crystal & space group & system & method & average volume per atom [Å^3/atom] & experiment \\
\hline
YSc2In2N5 & R3m & -0.75% uniaxial strain along [11-20] & PBEsol & 12.3 & - \\
B1 AgCl & - & - & PBE & 22.0 & volume = 21.33 Å³/atom (diffraction) \\
ZnBi2SnO6 & R3 & +0.5% uniaxial strain along [11-20] & MACE-MPA-0 (machine-learned potential) & 14.0 & - \\
Ga$_{3}$InAl$_{2}$Sb$_{6}$ & P31m, no. 157 & -1.2% (0001) biaxial strain & PBEsol & 29.2 & - \\
cubic Na3SbSe4 & I-43m & +2% biaxial strain in the (001) plane & PBEsol & 26.0 & unstrained Na3SbSe4 (I-43m): volume = 26.38 Å³/atom (diffraction) \\
Y$_{2}$La$_{4}$O$_{9}$ & R3, no. 146 & +1% (0001) biaxial strain & MACE-MPA-0 (machine-learned potential) & 15.8 & - \\
Ta3Nb2C5 & R-3m & -0.5% biaxial strain in the (0001) plane & PET-MAD-S 1.6 (machine-learned potential) & 11.1 & - \\
AlMn$_{2}$Nb & Fm$\bar{3}$m, no. 225 & - & PW91 & 13.5 & - \\
α-NaS & P$\bar{6}$2m, no. 189 & at 1 GPa & PBE+D3 & 21.4 & NaS (R-3m) at ambient pressure: volume = 26.23 Å³/atom (diffraction) \\
Hf5CoBi3 & P63/mcm & - & PBE & 21.8 & - \\
tetragonal Nb$_{4}$N$_{3}$ & - & +1.5% (110) biaxial strain & PET-OMat-S (machine-learned potential) & 12.4 & - \\
MgZn7S6Se2 & P3m1 & +1.5% biaxial strain in the (0001) plane & r2SCAN & 21.1 & - \\
cubic AlKO$_{2}$ & - & - & PBEsol & 16.1 & AlKO2 (Pbca): volume = 14.35 Å³/atom (diffraction) \\
GaCuBaP$_{2}$ & I$\bar{4}$m2, no. 119 & - & PET-OMat-S (machine-learned potential) & 20.8 & - \\
VZrSi$_{2}$ & P2$_{1}$/m, no. 11 & - & PET-MAD-S 1.6 (machine-learned potential) & 15.3 & - \\
NbInS$_{2}$Se$_{2}$ & Pm, no. 6 & - & rev-vdW-DF2 & 24.2 & - \\
cinnabar-type HgSe & - & -0.5% (0001) biaxial strain & SevenNet-l3i5+D3(BJ) (machine-learned potential) & 26.0 & unstrained HgSe (F-43m): volume = 28.15 Å³/atom (diffraction) \\
Cu$_{2}$InKO$_{4}$ & Amm2, no. 38 & - & PBE+D3 & 13.4 & - \\
B$_{5}$P$_{3}$N$_{2}$ & R3m, no. 160 & - & PET-OMAD-S (machine-learned potential) & 9.3 & - \\
Nb$_{3}$Ta$_{3}$As$_{2}$P$_{4}$ & Cm, no. 8 & -3% (001) biaxial strain & PBE & 15.9 & - \\
In2SeS & P-6m2 & -0.8% biaxial strain in the (0001) plane & PBE+D3(BJ) & 27.4 & - \\
C14 Co$_{2}$Ta & - & - & PET-OMat-S (machine-learned potential) & 12.6 & Co2Ta (Fd-3m): volume = 12.59 Å³/atom (diffraction) \\
Pb$_{2}$Ag$_{5}$O$_{6}$ & P$\bar{3}$1m, no. 162 & uniaxial strain ∥ [0001]: -1.2% & vdW-DF-C09 & 15.2 & unstrained Pb2Ag5O6 (P-31m): volume = 15.13 Å³/atom (diffraction) \\
O1-NiO2 & P-3m1 & +0.5% biaxial strain in the (0001) plane & LDA & 9.0 & - \\